MACE-MPA-0 (machine-learned potential) predicts that a freestanding sheet of ordered Hf0.75Zr0.25S0.25Se1.75 has a formation energy per atom of -1.38 eV atom⁻¹.
SevenNet-0 (machine-learned potential) predicts that tetragonal PbSrHf2O6 [#123] has a bulk elastic modulus of 167 GPa.
MACE-MPA-0 (machine-learned potential) predicts that tetragonal Pt5ZnSi [#123] has a formation energy per atom of -0.51 eV atom⁻¹.
GGA-PBEsol gives B2 AlRu a crystallographic density Dx of 8.038 g cm⁻³, an average nearest-neighbor distance of 2.580 Å, a lattice constant a of 2.980 Å and an average distance from the Al site to its 8 nearest neighbors of 2.580 Å. Measurements on AlRu (Pm-3m) find a density of 7.87 g/cm³ (CsCl type (B2), theoretical density) and a = 2.992 Å (diffraction).
GW (G0W0 from PBE) predicts that rhombohedral AlBN2 [#160] (+1% biaxial strain in the (0001) plane, other dimensions held) has a calculated direct band gap of 5.522 eV.
GGA-PBEsol predicts that tetragonal Lu3InN4 [#139] has a crystallographic density Dx of 11.11 g cm⁻³, an average nearest-neighbor distance of 2.330 Å, a lattice constant a of 4.700 Å, a cell parameter along the c axis of 9.412 Å and an average distance from the Lu site to its 6 nearest neighbors of 2.345 Å.
PET-OMAD-S (machine-learned potential) gives orthorhombic IrPdGe2 [#26] a GH of 58.31 GPa and an E_VRH of 155.4 GPa.
GGA-PBEsol gives fergusonite YNbO4 a lattice constant a of 6.996 Å, a b lattice parameter of 10.91 Å, a cell parameter along the c axis of 5.057 Å, a crystallographic density Dx of 5.630 g cm⁻³, an average nearest-neighbor distance of 1.952 Å and an angle β between the conventional lattice vectors a and c of 131.3 degrees. As measured, YNbO4 (C2/c) has a = 7.645, b = 10.999, c = 5.317 Å (structure refinement by Weitzel & Schröcke, on the paper's own axes) and a density of 5.52 g/cm³.
MACE-MPA-0 (machine-learned potential) gives monoclinic Ti2NbMoS8 [#12] a GH of 24.60 GPa and an E_VRH of 63.98 GPa.
PET-OMat-S (machine-learned potential) gives rhombohedral Pb3CdSe4 [#166] an atomic volume of 28.3 Å³ per atom.
GGA-PBEsol predicts that a freestanding sheet of ordered BiAsSe0.5Te2.5 (remark: doubtful) has an E_vac − E_VBM of 4.93 eV.
GGA-PBEsol gives BaSrTi2O6 [I4mm] (+4.5% uniaxial strain along [100], other dimensions held) a calculated energy gap of 1.71 eV. In the lab, BaSrTi2O6 (alloy, Pm-3m) shows a band gap of 3.46 eV (film, optical absorption edge).